PBE run on orthorhombic Ga2AlAs3 (No. 44), germanium on the arsenic site (next to 2 Al and 2 Ga), 1 out of 15 finished: computed widest gap in the density of states around EF = 0.575 eV, computed HOMO-LUMO gap = 0.000 eV
SevenNet-l3i5 (machine-learned potential) run on monoclinic InGaTe2 (No. 10) finished: heat of formation = -0.3 eV atom⁻¹
HSE06@PBE run on In2AlSb3 (P3m1), (11-20) surface, 4.5 Å film finished: computed direct gap Eg,dir = 1.877 eV
PET-MAD-S 1.6 (machine-learned potential) run on 2H-Au finished: average volume per atom = 18 Å^3/atom; vs expt.: volume = 17.77 Å³/atom (diffraction)
HSE06 run on trigonal Pb2SnSeTe2 (No. 164) finished: computed direct gap Eg,dir = 0.778 eV
r2SCAN run on CuPt-ordered GaAlAs2 (11-20), thickness t = 6.0 Å finished: IP = 5.4 eV
PBEsol run on cubic Al3GaAs4 (No. 215) finished: average volume per atom = 23 Å^3/atom
SevenNet-0+D3(BJ) (machine-learned potential) run on monoclinic Ga3AlAs4 (No. 6), neutral lithium at an interstitial site, 32-atom simulation cell, with respect to the elemental phases finished: formation enthalpy = -0.8 eV
PBE run on orthorhombic V2CoNiSiGe (No. 24) finished: maximum spin magnetic moment on a single atom = 0.406 μ_B, energy of mixing ΔE_mix (reference states: V2CoNiSi2 and V2CoNiGe2, both in space group P-4m2) = -0.277 meV atom⁻¹
PBE+D3(BJ) run on Mo2ReS5Se (Cm) finished: heat of formation = -0.8 eV atom⁻¹
PBE run on rhombohedral Nb2CAl (No. 166), boron on the carbon site, 1 out of 7 finished: length of lattice vector a = 3.136 angstrom, unit-cell parameter c = 21.12 angstrom, ⟨dNN⟩ (dopant site, 6-fold coordination) = 2.214 angstrom, ΔV/V (per-atom volumes) = 0.496 %
PBE run on tetragonal In2PAs (No. 115), lead on the indium site, with 6.25% lead (remark: doubtful) finished: total spin moment per cell = 0.499 μ_B, maximum spin magnetic moment on a single atom = 0.047 μ_B
PBEsol run on trigonal CdHgSe2 (No. 156), zinc on the cadmium site (site 2 of 2), 1 out of 8 finished: computed HOMO-LUMO gap = 0.000 eV
WC run on monoclinic Ge2Sc2SeTe4 (010) (No. 8), thickness t = 8.6 Å finished: IP = 4.8 eV
PW91 run on cubic Sn3SiGe4 (No. 215) finished: N(E) within ~0.4 eV of EF = 0.071 states/eV per atom
PBEsol run on HfZrTiN3 (P3m1), F substituting for N (next to 3 Ti and 3 Zr), 1 in 12 finished: N(E) within ~0.4 eV of EF = 0.381 states/eV per atom
PBEsol run on nickeline (NiAs) (P63/mmc), (11-20) surface, 5.5 Å film finished: N(E) within ~0.4 eV of EF = 0.674 states/eV per atom
PBE run on Ti2GeO6 (C2) finished: effective mass of electrons = 1.81 m_0
PBEsol run on orthorhombic Cd2ZnTe3 (110) (No. 36), thickness t = 4.4 Å finished: surface formation energy = 0.2 J/m^2
PBE run on CuS (Cmcm), (001) surface, 13.2 Å film finished: WF = 3.0 eV
PBE run on Na3SbSe3S (R3m) finished: computed E_gap = 1.1 eV
WC run on tetragonal NbP (110) (No. 109), thickness t = 8.2 Å (remark: doubtful: it includes the strain energy of another functional's geometry) finished: surface formation energy = 2.5 J/m^2
PBE run on orthorhombic InYSc2N4 (No. 25), neutral vacant yttrium site, 32-atom simulation cell, with respect to the elemental phases finished: formation enthalpy = 8.9 eV
r2SCAN run on monoclinic GaAl4Sb5 (No. 8), neutral antisite antimony on the aluminum sublattice (site 2 of 2), 50-atom supercell finished: mean outward relaxation of the nearest neighbours around the defect = 0.273 angstrom, max. displacement of host atoms = 0.288 angstrom
r2SCAN0 run on orthorhombic WMoSe4 (No. 51) finished: computed widest gap in the density of states around EF = 2.071 eV, computed HOMO-LUMO gap = 2.071 eV; vs expt.: Mo0.5W0.5Se2 (monolayer, P63/mmc): optical gap = 1.63 eV (monolayer, 12 K, photoluminescence)
LDA run on Ti3CN2 (C2/m), (100) surface, 13.5 Å film finished: N(E) within ~0.2 eV of EF = 0.357 states/eV per atom
PBEsol run on orthorhombic perovskite ScAlO3, hafnium on the scandium site, 1 out of 8 (remark: doubtful) finished: total spin moment per cell = 0.104 μ_B, maximum spin magnetic moment on a single atom = 0.126 μ_B
PBE run on monoclinic CoNiSi4 (001) (No. 12), thickness t = 12.9 Å finished: N(E) within ~0.2 eV of EF = 0.365 states/eV per atom
PBE run on monoclinic W2Se3S (No. 8), two-dimensional structure, thickness of 2 layers (remark: doubtful) finished: CBM depth below vacuum = 3.5 eV
PBEsol run on Si3C2Ge (I-4m2) finished: length of lattice vector a = 3.261 angstrom, unit-cell parameter c = 14.80 angstrom, D_calc = 3.817 g cm⁻³, mean nearest-neighbour (NN) spacing = 1.989 angstrom, smallest interatomic separation = 1.920 angstrom
PBEsol run on NiAs-type NiBi (P63/mmc), (11-20) surface, 8.2 Å film finished: WF = 4.4 eV
HSE06 run on orthorhombic Si2N2O (010) (No. 36), thickness t = 11.1 Å finished: computed direct gap Eg,dir = 4.582 eV